Calculated properties

PBE+D3(BJ) predicts that ordered NbS1.5Se0.5 (P3m1, No. 156) (remark: doubtful) has a DOS near EF (about ±0.4 eV) of 0.685 states/eV per atom.
DFT-PBEsol predicts that the (001) surface of tin carbide (Fm-3m, No. 225) (thickness t = 9.5 Å) has a surface formation energy of 0.8 J m⁻².
DFT-PBEsol predicts that the (001) surface of W2MoSi6 (C222) (19.8 Å film) has a WF of 4.3 eV.
PBE+D3(BJ) predicts that the (110) surface of fcc calcium (thickness t = 11.7 Å) has a surface formation energy of 0.7 J m⁻².
HSE06@PBE predicts that the (001) surface of cesium tetrabromoaluminate (Pnma, No. 62) (thickness t = 5.1 Å) has an ionisation energy of 7.6 eV.
DFT-PBEsol gives the (11-20) surface of AlB2P3 (P3m1, No. 156) (thickness t = 3.4 Å) an ionisation energy of 5.7 eV.
TPSS gives LaPtIn (P-62m, No. 189) (remark: doubtful: it includes the strain energy of another functional's geometry) a ΔEf of -0.9 eV per atom.
DFT (LDA) predicts that a 2D slab of As4P3I3 (Cm, No. 8) (number of layers: 1) has a DOS near EF (about ±0.2 eV) of 0.384 states/eV per atom.
DFT-PBE predicts that the (111) surface of cesium hexachlorogermanate (Fm-3m, No. 225) (thickness t = 22.8 Å) has an ionisation energy of 6.5 eV.
PET-OMAD-S (machine-learned potential) gives Mo2WO9 (Cmmm, No. 65) a V/N of 15 Å3/atom.
DFT-r2SCAN predicts that the (11-20) surface of TiBi2AlO6 (R-3, No. 148) (thickness t = 5.5 Å) (remark: doubtful: the gap is so narrow that the bands may be crossed or inverted) has a computed minimum direct energy gap of 0.390 eV.
PET-OMat-S (machine-learned potential) predicts that the (110) surface of ordered Sc0.8Ga0.2N (C2/m, No. 12) (thickness t = 5.9 Å) has a surface formation energy of 2.3 J m⁻².
DFT-PBEsol predicts that ordered Sc0.6In0.4N (R-3m, No. 166) has an isotropic shear modulus μ (Hill approximation) of 118.6 GPa, an E_VRH of 297.0 GPa, an elastic stiffness constant C11 of 394.4 GPa and an elastic stiffness constant C12 of 113.5 GPa.
DFT (LDA) predicts that the (010) surface of In2AlPSb2 (Cm) (8.8 Å film) has an E_vac − E_CBM of 4.1 eV.
DFT-PBE predicts that the Sb_{Se} defect (next to 3 Cd and 1 Hg) in ordered Cd0.5Hg0.5Se (P3m1, No. 156) (1 out of 18) has a lattice constant a of 4.418 Å, a c-axis lattice parameter of 7.260 Å, a mean distance between the dopant and its 4 nearest neighbours of 2.780 Å and a volume change per atom of 0.963 %.
HSE06@PBE predicts that the (110) surface of ordered InP0.5As0.5 (I-42d, No. 122) (thickness t = 8.4 Å) has a computed minimum direct energy gap of 1.650 eV.
DFT-PBEsol gives Ce3HfO8 (Pm-3m, No. 221) an ω_max(Γ) of the simulation cell of 605.3 cm^-1.
DFT-PBEsol predicts that Ta3WC2 (P3m1) has a DOS near EF (about ±0.4 eV) of 0.316 states/eV per atom.
DFT-PBEsol gives ZnAl2 (P-3m1, No. 164) a DOS near EF (about ±0.4 eV) of 0.378 states/eV per atom.
PBE+D4 predicts that a 2D slab of InSbSe3 (R3m, No. 160) (number of layers: 1) (remark: doubtful) has an E_vac − E_CBM of 4.5 eV.
When LiInTe2 (I-42d) is measured, the band gap is 1.5 eV (tetragonal, direct). DFT-HSE06 predicts that chalcopyrite lithium indium telluride has a computed bandgap energy of 2.3 eV.
As measured, Cd2As2O7 (C2/m) has a volume of 13.55 Å³/atom (293 K, diffraction). DFT-PBEsol gives thortveitite-type cadmium pyroarsenate a V/N of 14 Å3/atom.
PET-MAD-S 1.6 (machine-learned potential) predicts that SnGeSc2Te5 (Cm) has a ΔEf of -0.8 eV per atom.
DFT-PBE gives the (001) surface of silver diphosphide (P21/c, No. 14) (thickness t = 10.9 Å) an ionisation energy of 5.1 eV.